First-principles data

Task: estimate the GGA-PBE result for AlInN2 (aluminum indium nitride) in P3m1.
Answer: calculated smallest direct gap 1.107 eV
When Al0.5In0.5N (alloy, wurtzite, P63mc) is measured, the optical gap is 2.56 eV (film, sputtered on sapphire, degenerate n-type 10^20-10^21 cm-3, Burstein-Moss shifted).

Task: estimate the GGA-PBEsol result for GeO4Sn in P-421m.
Answer: calculated smallest direct gap 0.951 eV

Q: What does HSE03 give for GeSi in R-3m?
A: The calculated smallest direct gap is 1.301 eV.

Task: estimate the GGA-PBEsol result for CsMgBr3 (cesium magnesium bromide) in P63/mmc (on the lattice of CsCdBr3).
Answer: calculated smallest direct gap 3.770 eV

Q: What does GLLB-SC give for CsNaCl2 (cesium sodium chloride) in R-3m (+3% biaxial strain in the (0001) plane)?
A: The calculated smallest direct gap is 8.934 eV.

Q: What does HSE06@PBE give for K2HfF6 (potassium hafnium fluoride) in Fm-3m?
A: The calculated smallest direct gap is 9.437 eV.

Q: What does HSE06+D3(BJ) give for S3SeTeZn5 in Imm2?
A: The calculated smallest direct gap is 2.195 eV.

Task: estimate the HSE06@PBE result for Ta2O5 (tantalum oxide) in Pbam (+2.4% shear strain between [100] and [010]).
Answer: calculated smallest direct gap 4.813 eV
In the lab, unstrained Ta2O5 (Amm2) shows a band gap of 4.0 eV (powder, diffuse reflectance).

Q: What does WC give for Hf3N8Si3 in C2?
A: The calculated smallest direct gap is 1.796 eV.

Task: estimate the HSE06@PBE result for YSiGeNbS8 in I-4m2 (-3% biaxial strain in the (001) plane).
Answer: calculated smallest direct gap 1.987 eV

Task: estimate the PBE0@PBE result for CGe in R-3m.
Answer: calculated smallest direct gap 3.071 eV

Q: What does HSE give for a 2D form of SSb2Te2 (+1.5% biaxial strain in its plane)?
A: The calculated smallest direct gap is 1.160 eV.